Simulation summary

Calculations on tetragonal BeCdSn2P4 (I-4) with r2SCAN+rVV10 yield a volume per atom of 22 Å^3/atom.

With r2SCAN, we obtain for perovskite SrOsO3 (Pnma) a volume per atom of 12 Å^3/atom.

Calculations on cubic MnCo (Pm-3m) with r2SCAN yield a volume per atom of 11 Å^3/atom.

Calculations on YRu (Pm-3m) (no spin) with r2SCAN yield a volume per atom of 20 Å^3/atom.

Calculations on orthorhombic ordered Mg0.875Cd0.125Ta2O6 (Fmmm) with HSE06 yield a volume per atom of 12 Å^3/atom.

With r2SCAN, we obtain for tetragonal K2ZnGeS4 (I-4) a volume per atom of 25 Å^3/atom.

With r2SCAN, we obtain for monoclinic Ca8Zr3OsO16 (C2/m) a volume per atom of 13 Å^3/atom.

With r2SCAN, we obtain for cubic Mn7InN2 (Fm-3m) a volume per atom of 13 Å^3/atom.

With optB86b-vdW, we obtain for trigonal Pt17SiO36 (P-3m1) a volume per atom of 12 Å^3/atom.

With r2SCAN, we obtain for tetragonal Ti2NbGe2 (P4/mbm) a volume per atom of 16 Å^3/atom.

With HSEsol, we obtain for monoclinic KPrMo2O8 (C2/c) a volume per atom of 14 Å^3/atom.

With HSE06, we obtain for orthorhombic SrLuCuS3 (Cmcm) a volume per atom of 21 Å^3/atom. In the lab, SrLuCuS3 (Cmcm) shows a volume of 21.15 Å³/atom (298 K, diffraction).

With r2SCAN, we obtain for cubic Er2V2O7 (Fd-3m) a volume per atom of 11 Å^3/atom.

With r2SCAN, we obtain for tetragonal SrRh4Zn8 (I4/mmm) a volume per atom of 16 Å^3/atom.

With LDA, we obtain for L12 ScIn3 a volume per atom of 21 Å^3/atom. When it is measured, the volume is 22.18 Å³/atom (diffraction).

Calculations on cubic VMnCoGa (F-43m) (spin polarization neglected) with r2SCAN yield a volume per atom of 12 Å^3/atom.